Task: estimate the r²SCAN result for Co₃CuInSn (P3m1, No. 156).
Answer: theoretical bandgap 0.0 eV

Task: estimate the r²SCAN result for U2Ni2In (P4/mbm) (+0.8% biaxial strain in the (001) plane).
Answer: electronic density of states near the Fermi level (within about 0.2 eV) 1.760 states/eV per atom, spin polarization P close to the Fermi level 55.70 % and maximum atom-resolved spin moment 1.766 μB

Q: What does HSE give for BiAsO₄ (I4₁/a, No. 88)?
A: The cell volume per atom is 13 Å³/atom.
Experimentally, BiAsO4 (I41/a) has a volume of 12.58 Å³/atom (diffraction).

Q: What does r²SCAN give for HfZrTa₂NbC₅ (Imm2, No. 44) ((001) biaxial strain, ε = +3%)?
A: The cell volume per atom is 12 Å³/atom.

Q: What does r²SCAN give for VPt₈ (I4/mmm, No. 139)?
A: The cell volume per atom is 15 Å³/atom.

Task: estimate the PET-OMAD-S+D3(BJ) (machine-learned potential) result for Bi₂S₂Se (R3m, No. 160).
Answer: cell volume per atom 25 Å³/atom

Task: estimate the GGA-PBEsol result for Pb3Hg2S2Te3 (Cm) (+1.6% uniaxial strain along [010]).
Answer: a-axis length 14.84 angstrom, b 4.373 angstrom, cell length c 10.26 angstrom, volumetric mass density 8.559 g/cm³, average distance from each atom to its closest neighbor 2.832 angstrom and minimum first-shell coordination distance d_min of Te 2.750 angstrom

Task: estimate the r²SCAN result for Pb₂ZrSnO₆ (Pm, No. 6).
Answer: a-axis length 4.170 angstrom, b 4.125 angstrom, cell length c 8.298 angstrom, volumetric mass density 8.382 g/cm³, average distance from each atom to its closest neighbor 2.105 angstrom and lattice angle β of the conventional cell 90.91 °

Task: estimate the GGA-PBEsol result for GaAsS₄ (I-4, No. 82) (constrained to the InAsS₄ lattice).
Answer: bulk modulus K 13 GPa

Task: estimate the HSE result for Ba2Ni3O8 (C2/m).
Answer: volumetric mass density 5.705 g/cm³, average distance from each atom to its closest neighbor 1.952 angstrom, a-axis length 12.23 angstrom, b 5.824 angstrom, cell length c 4.999 angstrom and lattice angle β of the conventional cell 109.0 °

Task: estimate the r²SCAN result for CuAl₂AsSe₂ (I-4m2, No. 119).
Answer: effective mass of electrons 0.21 mₑ

Q: What does OFR2 give for Hf₂RhAu₃ (P4mm, No. 99)?
A: The electronic density of states near the Fermi level (within about 0.2 eV) is 0.436 states/eV per atom.

Task: estimate the r²SCAN result for Ba₂Lu₂O₅ (Ima2, No. 46) ((100) biaxial strain, ε = -0.75%).
Answer: theoretical bandgap 2.5 eV

Task: estimate the GFN1-xTB (tight binding) result for WSSe (Pm) (+0.75% uniaxial strain along [001]) (remark: doubtful: it relaxed to a cell whose proportions differ from the given one's by over 8%).
Answer: theoretical bandgap 1.6 eV
In experiments on WSSe (P3m1), the optical gap is 1.84 eV (film, 1 layer, photoluminescence band centre).

Task: estimate the N12 result for CrAs₂ (Pnn2, No. 34) (at 10 GPa).
Answer: cell volume per atom 15 Å³/atom

Task: estimate the PET-OMAD-S (machine-learned potential) result for Ca₂LaNaSe₄ (Cmmm, No. 65).
Answer: lowest Γ-point phonon frequency excluding acoustic modes (imaginary reported as negative) 57.10 cm^-1

Q: What does PET-OMat-S (machine-learned potential) give for FeNbF6 (Fm-3m) (at 3 GPa)?
A: The cell volume per atom is 16 Å³/atom.
Experimentally, FeNbF6 (R-3) at ambient pressure has a volume of 14.85 Å³/atom (diffraction).

Q: What does r²SCAN give for InGaWO₆ (P-31c, No. 163)?
A: The a-axis length is 5.080 angstrom, the cell length c is 9.219 angstrom, the volumetric mass density is 7.486 g/cm³ and the average distance from each atom to its closest neighbor is 1.961 angstrom.

Task: estimate the PBEsol+SOC result for PuRu₃C (Pm-3m, No. 221).
Answer: net spin moment 0.7 μ_B/atom

Q: What does MACE-MPA-0 (machine-learned potential) give for Ag₄Co₃IrTe₈ (R-3m, No. 166) ((0001) biaxial strain, ε = -1%)?
A: The cell volume per atom is 25 Å³/atom.

Q: What does GGA-PBEsol give for PuSb (P63/mmc)?
A: The volumetric mass density is 10.12 g/cm³, the average distance from each atom to its closest neighbor is 3.107 angstrom, the a-axis length is 4.396 angstrom, the cell length c is 7.172 angstrom and the shortest distance between plutonium and a neighbouring atom is 3.107 angstrom.
In experiments on PuSb (fcc, Fm-3m), the density is 9.86 g/cm³.

Q: What does evGW0@r2SCAN give for high-pressure delta-V₂O₅?
A: The theoretical bandgap is 2.7 eV.
Experimentally, V2O5 (orthorhombic alpha-V2O5, Pmmn) has an optical gap of 2.47 eV (powder, UV-Vis absorption).

Q: What does r2SCAN+rVV10 give for MoTaS₂Se₂ (P-6m2, No. 187) ((0001) biaxial strain, ε = -1.6%)?
A: The electronic density of states near the Fermi level (within about 0.2 eV) is 0.459 states/eV per atom.

Q: What does r²SCAN give for Ni2Cu4Al (R3m) (-0.8% biaxial strain in the (0001) plane)?
A: The electronic density of states near the Fermi level (within about 0.2 eV) is 0.591 states/eV per atom and the maximum atom-resolved spin moment is 0.465 μB.